PBEsol gives orthorhombic ScTiIr (space group Pnma) a V/N of 17.7 Å^3/atom.
PBEsol gives URu2Si2 (space group I4/mmm) (remark: not the ground state) a V/N of 15.9 Å^3/atom. Measurements on URu2Si2 (I4/mmm) find a volume of 16.32 Å³/atom (diffraction).
CHGNet 0.3.0+D3(BJ) (machine-learned potential) gives rhombohedral CdBr2 (space group R-3m) a V/N of 29.4 Å^3/atom.
PBEsol gives rhombohedral Cs5AuP2 (space group R-3m) a V/N of 36.3 Å^3/atom.
PBEsol gives orthorhombic CdHg3S2Te2 (space group Amm2) a V/N of 29.7 Å^3/atom.
r²SCAN predicts that orthorhombic BaZnO2 (space group Pnma) has a V/N of 16.3 Å^3/atom. Measurements on BaZnO2 (P3121) find a volume of 17.00 Å³/atom (diffraction).
PBEsol predicts that orthorhombic Sc3Se2S (space group Immm) has a V/N of 18.8 Å^3/atom.
SevenNet-0 (machine-learned potential) predicts that triclinic SrCa3Al4O10 (space group P1) has a V/N of 11.9 Å^3/atom.
PBEsol gives IrNiCuAl2Ga (space group I4mm) a V/N of 12.8 Å^3/atom.
WC predicts that tetragonal HgTe (space group P42/mnm) has a V/N of 36.9 Å^3/atom. In the lab, HgTe (F-43m) shows a volume of 34.01 Å³/atom (diffraction).
r²SCAN gives triclinic Ir8Te5S7 (space group P1) a V/N of 18.8 Å^3/atom.
r²SCAN predicts that hexagonal Au2Sn3 (space group P63/mmc) has a V/N of 24.3 Å^3/atom.